Calculated properties

ZrSiO₄ (zirconium(IV) silicate) (Pmc2₁, No. 26) by DFT-PBE => mean atomic volume 17.6 Å³ per atom [expt.: ZrSiO4 (I41/amd): volume = 10.90 Å³/atom (diffraction)]
YSc₂Ga₂N₅ (R3m, No. 160) by DFT (LDA) (remark: doubtful: it includes the strain energy of another functional's geometry) => ΔEf -1.45 eV per atom